| Crystal | Symmetry | System | Functional | Remark | Result | measured |
|---|---|---|---|---|---|---|
| ordered Cd0.25Zn0.75Se | R3m, #160 | - | r²SCAN+rVV10 | - | theoretical direct gap E_g,dir 1.289 eV | Cd0.25Zn0.75Se (alloy, F-43m): band gap = 2.46 eV (film, 15 K, photoluminescence) |
| Ca2ZrSnN4 | P2/m, #10 | - | HSE12s | - | isotropic aggregate V_S 4.638 km/s; Debye temperature (elastic) 649.7 K | - |
| MgAg2In | Fm-3m | - | LDA | - | electronic density of states near the Fermi level (within about 0.2 eV) 0.201 states/eV per atom; mean Fermi speed 14.21 10⁵ m/s | - |
| NaBaSrO6I | R3 | - | PBEsol | - | atomic volume 17.7 Å³/atom | - |
| Cs2CaS2O8 | R-3m, #166 | - | PBEsol | - | ΔH_f -2.09 eV per atom | - |
| SnSi5 | P2/m, #10 | - | revM11 | doubtful | theoretical band gap E_g 4.34 eV | - |
| Ag2GaBSe2S2 | C2, #5 | - | PET-OMAD-S (machine-learned potential) | - | highest Γ-point phonon frequency of the simulation cell 616.8 cm-1; excess enthalpy over a mechanical mixture of I-4 Ag2GaBS4 and I-4 Ag2GaBSe4 2.940 meV atom⁻¹ | - |
| LaTi2Zn | P4/mmm, #123 | - | PBEsol | doubtful | electronic density of states near the Fermi level (within about 0.2 eV) 0.879 states/eV per atom; Drude plasma energy ħω_p along the c axis 2.546 eV | - |
| Y2Se3 | C2/m, #12 | -1.5% isotropic strain within the (001) plane | SCAN0 | - | theoretical direct gap E_g,dir 3.541 eV | - |
| Al2B2AsP3 | Pm, #6 | - | AM05 | - | m_h* (harmonic average over directions) 0.436 m_e; excess enthalpy over a mechanical mixture of Pmn21 AlBP2 and Pmn21 AlBAs2 -14.14 meV atom⁻¹ | - |
| TlCdInI2Br4 | C2, #5 | - | r2SCAN | - | atomic volume 37.3 Å³/atom | - |
| Cu4MnSe4 | I-42m, #121 | 8 GPa | LDA | - | electronic density of states near the Fermi level (within about 0.2 eV) 0.331 states/eV per atom; degree of spin polarisation around E_F 94.35 %; highest spin magnetic moment among all atomic sites 3.016 μB | - |
| Lu3S2 | R-3m, #166 | - | rev-vdW-DF2 | - | ΔH_f -1.68 eV per atom | - |
| KCoO2 | P4/nmm, #129 | +1% isotropic strain within the (001) plane | LDA+U | not the ground state | magnetic moment per atom 1.00 Bohr magnetons per atom | - |
| YLuAt6 | Amm2, #38 | - | r²SCAN+D3(BJ) | - | atomic volume 42.4 Å³/atom | - |
| Na3Li5Te4 | P-43m | - | r2SCAN | - | theoretical band gap E_g 3.14 eV | - |